Computed values

monoclinic Sn2AsPCl2 [No. 6], As-site S, 25% S doping / r2SCAN+D3(BJ) / cell length a 6.340 Å / cell length b 3.976 Å / unit-cell edge length c 7.063 Å / average bond length at the dopant site (3 nearest neighbors) 2.559 Å / ΔV_atom/V_atom 0.569 %
trigonal Ag3ClBr2 [No. 164] / GGA-PBE / cell length a 4.083 Å / unit-cell edge length c 9.959 Å
rhombohedral MgO [No. 166], O-site Cl, -2.4% (111) epitaxial strain, dopant fraction 1/16 / GGA-PBE / cell length a 2.931 Å / unit-cell edge length c 7.699 Å / average bond length at the dopant site (6 nearest neighbors) 2.315 Å / ΔV_atom/V_atom 3.832 %
CdZnTe2 [P3m1], Bi substituting for Cd (site 1 of 3), 1 in 9 / GGA-PBE / cell length a 4.542 Å / unit-cell edge length c 22.51 Å / average bond length at the dopant site (4 nearest neighbors) 3.060 Å / ΔV_atom/V_atom 2.165 %
tetragonal ReWO6 [No. 123], W-site Nb, sublattice concentration 1/4 / GGA-PBE / cell length a 3.824 Å / unit-cell edge length c 7.662 Å / average bond length at the dopant site (6 nearest neighbors) 1.963 Å / ΔV_atom/V_atom 0.933 %
triclinic Al4Ga4P5As3 [No. 1] / GGA-PBE / cell length a 3.957 Å / cell length b 6.847 Å / unit-cell edge length c 13.11 Å
GeSi5 [Imm2], Ga substituting for Ge, 1 in 5 / GGA-PBE / cell length a 3.899 Å / cell length b 11.71 Å / unit-cell edge length c 5.535 Å / average bond length at the dopant site (4 nearest neighbors) 2.429 Å / ΔV_atom/V_atom 0.187 %
rhombohedral ZnCdLi2P2 [No. 160], Zn-site Pd, +2% (0001) biaxial strain ({111} of the parent cubic lattice), 1 out of 4 replaced / GGA-PBEsol / cell length a 4.227 Å / unit-cell edge length c 20.07 Å / average bond length at the dopant site (4 nearest neighbors) 2.483 Å / ΔV_atom/V_atom -0.503 %
trigonal Pb3Si2C3 [No. 156] / rev-vdW-DF2 / cell length a 3.263 Å / unit-cell edge length c 15.48 Å / ρ 8.305 g/cm³ / nearest-neighbor distance averaged over all atoms 2.056 Å / average spacing between neighboring layers 15.48 Å
Ir4SiGe3 [R3] / r²SCAN / cell length a 6.891 Å / unit-cell edge length c 8.297 Å
ZrTa2C3 [C2/m], W substituting for Ta (site 2 of 2), 12.5% W / GGA-PBEsol / cell length a 16.54 Å / cell length b 3.182 Å / unit-cell edge length c 5.506 Å / average bond length at the dopant site (6 nearest neighbors) 2.234 Å / ΔV_atom/V_atom -0.675 %
ilmenite-type ZnSnO3 [R-3] / GGA-PBE / cell length a 5.378 Å / unit-cell edge length c 14.29 Å / ρ 6.458 g/cm³ / nearest-neighbor distance averaged over all atoms 2.058 Å / average distance between Zn and its 3 nearest neighbours 2.055 Å [expt.: a = 5.284, c = 14.091 Å (ilmenite, powder X-ray diffraction)]
SnZrSe4, Sn-site Ga in a sheet, sublattice concentration 1/6 / GGA-PBEsol / cell length a 3.705 Å / cell length b 6.656 Å / vertical distance between the top and bottom atoms 3.557 Å / average bond length at the dopant site (6 nearest neighbors) 2.694 Å / per-atom area change ΔA/A0 -0.696 %
orthorhombic ordered Sn0.125Ge0.875 [No. 38] / r²SCAN / cell length a 4.094 Å / cell length b 8.200 Å / unit-cell edge length c 11.61 Å
trigonal GaTlSeTe [No. 164] / PBE+D3(BJ) / cell length a 4.065 Å / unit-cell edge length c 16.64 Å / ρ 6.704 g/cm³ / nearest-neighbor distance averaged over all atoms 2.665 Å / average spacing between neighboring layers 8.319 Å
cubic TiHfSrBaO6 [No. 216], O-site F, sublattice concentration 1/24 / GGA-PBE / cell length a 8.178 Å / average bond length at the dopant site (2 nearest neighbors) 2.161 Å / ΔV_atom/V_atom 0.699 %
tetragonal CuZrSi2 [No. 129], Si-site Ge (8-fold site), sublattice concentration 1/16 / GGA-PBEsol / cell length a 3.676 Å / unit-cell edge length c 8.975 Å / average bond length at the dopant site (8 nearest neighbors) 2.725 Å / ΔV_atom/V_atom 0.457 %
CsGeI3 [R3m] / r²SCAN / cell length a 8.444 Å / unit-cell edge length c 10.83 Å / ρ 4.368 g/cm³ / nearest-neighbor distance averaged over all atoms 3.046 Å / average distance between Cs and its 12 nearest neighbours 4.290 Å [expt.: a = 8.358, c = 10.61 Å (293 K, diffraction)]
Y2ScAlN4 [R3m] / GGA-PBE / cell length a 3.281 Å / unit-cell edge length c 31.81 Å / ρ 5.136 g/cm³ / nearest-neighbor distance averaged over all atoms 2.290 Å / separation of the closest pair of atoms 2.194 Å
TiSi2-type Al2Ru / r²SCAN / cell length a 4.704 Å / cell length b 7.977 Å / unit-cell edge length c 8.781 Å [expt.: a = 8.011, b = 4.716, c = 8.788 Å (orthorhombic TiSi2 type, ceramic, powder XRD, on the paper's own axes)]
MnBi2Se4 [P-1] / GGA-PBEsol (remark: not the ground state) / cell length a 4.022 Å / cell length b 6.832 Å / unit-cell edge length c 13.74 Å
tetragonal Al4Sr [No. 139] / GGA-PBEsol / cell length a 4.413 Å / unit-cell edge length c 11.19 Å [expt.: a = 4.461, c = 11.209 Å]
tetragonal Ga3SbS4 [No. 139] / GGA-PBE / cell length a 5.477 Å / unit-cell edge length c 10.90 Å
antifluorite Rb2S [No. 225], S-site I, 25% I doping / GGA-PBEsol / cell length a 7.954 Å / average bond length at the dopant site (8 nearest neighbors) 3.689 Å / ΔV_atom/V_atom 11.70 %